First-principles data

Formula  Space group  System  Method  Remark  Result  lab value
YInO2S  P4mm  -  optB88-vdW  -  volume 18.2 Å³/atom  -
HfPtS3Se  Cm, #8  -  r2SCAN+rVV10  -  computed band gap 0.75 eV  -
Sc2SiGeO7  Cm, #8  (001) biaxial strain, ε = -0.75%  r²SCAN  without LO-TO splitting  top optical phonon 1110 cm-1  -
RhPt3  Pm-3m, #221  -  PBEsol  -  phonon-limited resistivity at 300 K 8.2 μΩ cm  -
MgCoGe  P4/nmm, #129  (001) biaxial strain, ε = +0.75%  r²SCAN  -  strain normal to the (001) plane -0.606 %  -
Y3LuO6  P3m1, #156  -  PBEsol  -  mean electron mass 0.79 m_e  -
Rh3PtAl4  P4/mmm, #123  -  MACE-MPA-0 (machine-learned potential)  doubtful: the cell is unstable against strain in DFT  shear modulus (Hill average) 65.48 GPa; Young's modulus (Hill average) 176.7 GPa; elastic constant C11 246.6 GPa; elastic constant C12 165.0 GPa; elastic constant C13 174.2 GPa; elastic constant C33 236.2 GPa  -
YInS3  Cmc21, #36  -  rVV10  -  hole mass (harmonic mean over directions) 0.553 m_e; shear modulus (Hill average) 15.30 GPa; Young's modulus (Hill average) 40.41 GPa; Poisson's ratio (Hill average) 0.320  -
LaAlGe2  P-3m1, #164  -  r²SCAN  -  phonon-limited resistivity at 300 K 102.5 μΩ cm  -
Cs3RbBr4  Cmmm, #65  +3% [001] uniaxial strain, lateral dimensions fixed  PBEsol  -  lowest optical phonon at the zone centre (negative if imaginary) 25.20 cm⁻¹; mean electronic relative permittivity 2.596; long-wavelength refractive index (mean over directions) 1.611  -
RhZnCu4  F-43m, #216  -  PBEsol  -  energy of formation 0.05 eV/atom  -
4H-SnS2  -  -  LDA  without LO-TO splitting  top optical phonon 354 cm-1  SnS2 (P-3m1): highest zone-centre phonon = 339 cm⁻¹ (single crystal, room-temperature far-infrared reflectivity)
In3AlPAs3  Pmm2, #25  P = 4 GPa  B3LYP  -  volume 25.7 Å³/atom  -
α-Li2O  -  +1% [001] uniaxial strain, lateral dimensions fixed  WC  -  energy relative to the unstrained cell 0.455 meV/atom; uniaxial stress, positive in tension 1.985 GPa  -
AlGaP2O8  C2, #5  -  PBEsol  -  volume 14.7 Å³/atom  -
CaZnAl  Imma, #74  -  PBEsol  -  density of states within about 0.2 eV of the Fermi level 0.440 states/eV per atom; shear modulus (Hill average) 41.90 GPa; Young's modulus (Hill average) 101.0 GPa; Drude plasma energy (mean over directions) 5.298 eV; resistivity times mean free path, ρλ (mean over directions) 12.63 10⁻¹⁶ Ω m²; Poisson's ratio (Hill average) 0.206  -